Computed values

According to DFT-PBEsol, InCu7O4 (C2/m) (+2.25% (001) biaxial strain) has a lattice constant a of 6.424 Å, a lattice constant b of 6.045 Å, a lattice constant c of 8.782 Å, a density of 6.176 g/cm³, a mean distance to the nearest neighbour of 1.879 Å and a shortest distance from Cu to its first shell of neighbours of 1.814 Å. According to DFT-PBE, TiSn3S7Te (R3m) (remark: doubtful: the gap is so narrow that the bands may be crossed or inverted) has a calculated band gap of 0.08 eV. According to DFT-PBEsol, NbNi2Ga (P4/mmm) has a volume of 12.8 Å³/atom. According to mBJ, ordered ZnSe0.5Te0.5 (P3m1) has a hole mass (harmonic mean over directions) of 0.380 m_e. At the DFT-PBEsol level, ordered CdS0.25Se0.75 (R3m) shows a volume of 27.4 Å³/atom. At the DFT-PBEsol level, ScYAl2O6 (P-3m1) (-0.8% (11-20) biaxial strain) shows a lattice constant a of 3.317 Å, a lattice constant c of 11.36 Å, a density of 4.319 g/cm³, a mean distance to the nearest neighbour of 1.912 Å, a shortest distance from O to its first shell of neighbours of 1.822 Å and a longest distance from O to its first shell of neighbours of 1.927 Å. At the r2SCAN+rVV10 level, WSSe (P-6m2) (P-6m2 order with 5% unlike pairs) shows a calculated band gap of 0.66 eV. In experiments on WSSe (P3m1), the optical gap is 1.84 eV (film, 1 layer, photoluminescence band centre). According to WC, Ru (-2.4% (11-20) biaxial strain) (remark: without LO-TO splitting) has a highest zone-center phonon frequency of 309 cm-1. At the DFT-r2SCAN level, ordered Sn0.3Ge0.4Si0.3 (Cm) (-2% (001) biaxial strain) shows a longest distance from Sn to its first shell of neighbours of 2.771 Å and a strain normal to the (001) plane of 1.308 %. According to SevenNet-l3i5 (machine-learned potential), HgGa2S4 (P1) has a formation energy of -0.51 eV/atom. According to DFT-PBE, CuPt-ordered Ga2PAs (R3m) (on the lattice of Al2PAs) has a shear modulus (Hill average) of 45.90 GPa, a Young's modulus (Hill average) of 112.9 GPa, an elastic constant C11 of 138.2 GPa, an elastic constant C12 of 39.34 GPa and an elastic constant C13 of 31.09 GPa. At the DFT-PBEsol level, NiP2O6 (P-1) shows a largest spin moment on one atom of 1.580 μB.